Benchmark for CaCu5-type ThCo5

Net moment. Calculations give 1.135 μB/atom with r²SCAN, 0.977 μB/atom with optB86b-vdW, 1.013 μB/atom with GGA-PBEsol and 1.04 μB/atom with GGA-PBE. Measurements give 0.783 μB (saturation moment per atom, 0 K).

Lattice constant c. Calculations give 3.965 Å with GGA-PBEsol. Experiment gives 3.987 Å (CaZn5 type) and 3.988 Å (CaCu5 type).

Lattice constant a. Calculations give 4.86 Å with GGA-PBEsol. In the lab it is 5.01 Å (CaZn5 type, X-ray diffraction), 4.99 Å (CaCu5 type) and 5.005 Å (CaZn5 type).

Formation energy. Calculations give -0.132 eV/atom with PET-OMat-S (machine-learned potential), -0.131 eV/atom with GGA-PBEsol, -0.035 eV/atom with r²SCAN and -0.138 eV/atom with GGA-PBE. In the lab it is -102 kJ/mol, or -0.1762 eV/atom (formation enthalpy, high-temperature direct synthesis calorimetry) and -102 kJ/mol, or -0.176 eV per atom (formation enthalpy, give or take 0.024, by direct synthesis calorimetry).

Volume. Calculations give 13.97 Å³/atom with PET-OMat-S (machine-learned potential), 14.17 Å³/atom with GGA-PBE, 14.13 Å³/atom with r²SCAN and 13.52 Å³/atom with GGA-PBEsol. In the lab it is 14.43 Å³/atom (diffraction).